Simulation summary

## Ca5Si2Bi (I4/mcm)
r2SCAN results
volume per atom: 28.4 A^3/atom

## Bi$_{2}$Sr$_{6}$P (P2$_{1}$/c, No. 14)
r2SCAN+rVV10 results
volume per atom: 40.3 A^3/atom

## α-lithium iridate
r2SCAN+D3 results
volume per atom: 8.7 A^3/atom

## Cs2AcPu3O12 (P-1)
r2SCAN results
volume per atom: 17.7 A^3/atom

## SrFeN2 (P21/c)
r2SCAN results
volume per atom: 14.6 A^3/atom

## Sr5AgZn2 (I4/mcm)
r2SCAN results
volume per atom: 35.9 A^3/atom

## UCs$_{2}$S$_{2}$Cl$_{2}$ (I4/mmm, No. 139)
r2SCAN+rVV10 results
volume per atom: 34.9 A^3/atom

## ScMg$_{2}$I$_{6}$ (P$\bar{1}$, No. 2)
r2SCAN+rVV10 results
volume per atom: 34.6 A^3/atom

## ZnNi$_{2}$Ba$_{2}$ (C2/m, No. 12)
r2SCAN+rVV10 results
volume per atom: 28.4 A^3/atom

## K6Br5 (C2/m)
r2SCAN+rVV10 results
volume per atom: 38.4 A^3/atom

## rock-salt neptunium nitride
r2SCAN results
volume per atom: 15.5 A^3/atom

## half-Heusler HfCoSb (F-43m)
revTPSS results
volume per atom: 17.9 A^3/atom

## La2GeSi (C2/m)
r2SCAN results
volume per atom: 26.4 A^3/atom

## CoFr$_{2}$Cl$_{6}$ (Fm$\bar{3}$m, No. 225)
r2SCAN+U+rVV10 results
volume per atom: 29.9 A^3/atom

## In$_{3}$Pd$_{4}$Ti$_{2}$ (C2/m, No. 12)
r2SCAN results
volume per atom: 17.3 A^3/atom

## CrH$_{2}$Br$_{6}$ (C2/c, No. 15)
r2SCAN+U+rVV10 results
volume per atom: 26.3 A^3/atom

## OsPr$_{6}$Cs$_{4}$I$_{13}$ (C2/m, No. 12)
r2SCAN+rVV10 results
volume per atom: 44.3 A^3/atom

## AuLa$_{3}$C (C2/m, No. 12)
r2SCAN results
volume per atom: 27.2 A^3/atom

## cerium phosphide (CeP) (Cmmm, No. 65)
r2SCAN results
volume per atom: 22.9 A^3/atom
experiment: CeP (Fm-3m): volume = 25.63 Å³/atom (diffraction)

## CoAg$_{3}$F$_{7}$ (P1, No. 1)
r2SCAN+U results
volume per atom: 13.7 A^3/atom

## CsRbBiF6 (P-31c)
r2SCAN results
volume per atom: 24.5 A^3/atom

## IrBa$_{2}$Ge (Cm, No. 8)
r2SCAN+rVV10 results
volume per atom: 36.0 A^3/atom

## IrBa$_{6}$S$_{2}$I$_{3}$ (C2/m, No. 12)
r2SCAN+rVV10 results
volume per atom: 38.1 A^3/atom

## TaBa$_{2}$O$_{4}$ (C2/m, No. 12)
r2SCAN+rVV10 results
volume per atom: 21.3 A^3/atom